First-principles data

Calculations on rock-salt InN (Fm-3m, #225) (+0.8% [001] uniaxial strain) with GGA-PBE yield a volume per atom of 13.1 Å3/atom. In the lab, unstrained InN (P63mc) shows a volume of 15.39 Å³/atom (diffraction).
With GGA-PBE, we obtain for TaWMoP<sub>3</sub> (Amm2, #38) (+2.4% [100] uniaxial strain) a mean density of states in a window of roughly ±0.2 eV centred on E<sub>F</sub> of 0.434 states/eV per atom, a strain energy per atom of 8.895 meV/atom and a uniaxial stress (+ tensile, − compressive) of 7.805 GPa.
With SCAN, we obtain for AuBe5-type HfNi<sub>5</sub> (+3% [110] uniaxial strain) a mean density of states in a window of roughly ±0.2 eV centred on E<sub>F</sub> of 0.675 states/eV per atom.
Calculations on K<sub>4</sub>Cd<sub>2</sub>CS<sub>2</sub> (P4/mmm, #123) with DFT-LDA yield a computed band gap E<sub>g</sub> of 0.00 eV.
With HSE06 hybrid DFT, we obtain for CuCl (Fm-3m, #225) a computed band gap E<sub>g</sub> of 2.44 eV. In experiments on CuCl (F-43m), the band gap is 3.31 eV.
With GGA-PBEsol, we obtain for SnSi3O8 (C2) (+3% biaxial strain in the (001) plane) a strain energy per atom of 1.585 meV/atom and a ⟨σ<sub>∥</sub>⟩ (tension positive) of 0.755 GPa.
Calculations on Ga5Al3Se8 (P3m1) with HSE06@PBE yield a computed band gap E<sub>g</sub> of 1.65 eV.
Calculations on ZrWMo<sub>4</sub>N<sub>6</sub> (P3m1, #156) with GGA-PBE yield a mean density of states in a window of roughly ±0.4 eV centred on E<sub>F</sub> of 0.416 states/eV per atom.